Calculated properties

r²SCAN+rVV10 gives trigonal YMg2Bi2 (No. 164) an average interband contribution to Im(ε) in the 800–2500 nm range of 7.3.
r2SCAN predicts that orthorhombic CoPd2 (No. 71) has a formation energy per atom of 0.01 eV/atom.
r²SCAN+rVV10 shifted to the HSE06 gap gives triclinic BaV2O2F8 (No. 2) a photon energy hν at the 1 per micron onset of direct absorption of 5.32 eV, a calculated absorption onset relative to the band gap of 0.11 eV, a photon energy hν at the 10 per micron onset of direct absorption of 6.09 eV, an α_dir(589 nm) of 0.00 per μm and an ideal solar cell efficiency η (thickness L = 0.5 μm, direct absorption) of 0.0 %.
r2SCAN gives tetragonal La2Pd4AuSb3 (No. 115) an unscreened free-carrier plasma energy ħω_p of 3.58 eV, a lowest of the three principal unscreened plasma energies of 2.25 eV, a ħω of the lowest plasmon of 11.87 eV, a fraction of incident sunlight absorbed by an opaque specimen of 47 %, a luminous transmittance of a 10 nm thick film of 31 % and a width of the energy range where the principal components of Re ε differ in sign of 0.00 eV.
r²SCAN+rVV10 gives LiTlPu2Te4 (Cm) a width of the fully spin-polarized energy window below the VBM of 0.01 eV and an opposite-spin conduction band edge above the CBM of 0.00 eV.
r2SCAN predicts that trigonal Sc3N2 (No. 164) has a worst-axis ρ_0λ of 83.6 ×10⁻¹⁶ Ω m².
r2SCAN predicts that cubic V3Sn (No. 223) has a magnetization M of 0.00 μB/atom.
r2SCAN predicts that monoclinic K2CeCu2S4 (No. 12) has an average K Bader charge of 0.82 e, an average Ce Bader charge of 1.90 e, an average Cu Bader charge of 0.48 e and an average S Bader charge of -1.12 e.
r2SCAN predicts that tetragonal TaNb2Mo (No. 123) has a bulk modulus B_0 of 204 GPa.
r2SCAN gives tetragonal MoNi9Ga2 (No. 123) an average QTAIM atomic volume of Mo of 12.6 Å^3, an average QTAIM atomic volume of Ni of 11.1 Å^3 and an average QTAIM atomic volume of Ga of 11.1 Å^3.
r²SCAN+rVV10 predicts that monoclinic SnMo6Te6 (No. 12) has a DOS at E_F of 0.13 per eV per atom.
r2SCAN gives KLaCr2O8 (P21/c) an electron band mass of 11.00 m_e.
r²SCAN+U gives triclinic K2UO2(C2O4)(SO4)·3H2O (No. 2) a V/N of 12.8 Å³ per atom. Measurements on K2UO2(C2O4)(SO4)·3H2O (P-1) find a volume of 12.84 Å³/atom (diffraction).
r2SCAN gives tetragonal Co4Pt (No. 87) an imaginary part of the dielectric constant due to interband transitions at 3 eV of 16 and an imaginary part of the dielectric constant due to interband transitions at 5 eV of 5.9.
r2SCAN predicts that Ti2MoRh (P4/mmm) has a Ti 3d contribution to N(E_F) in states per eV per Ti atom of 0.62, a Mo 4d contribution to N(E_F) in states per eV per Mo atom of 1.14 and a Rh 4d contribution to N(E_F) in states per eV per Rh atom of 0.42.
r²SCAN+rVV10 gives tetragonal Hg2PaCl5 (No. 139) a width of the energy range where the principal components of Re ε differ in sign of 2.36 eV and an average interband contribution to Im(ε) in the 800–2500 nm range of 0.24.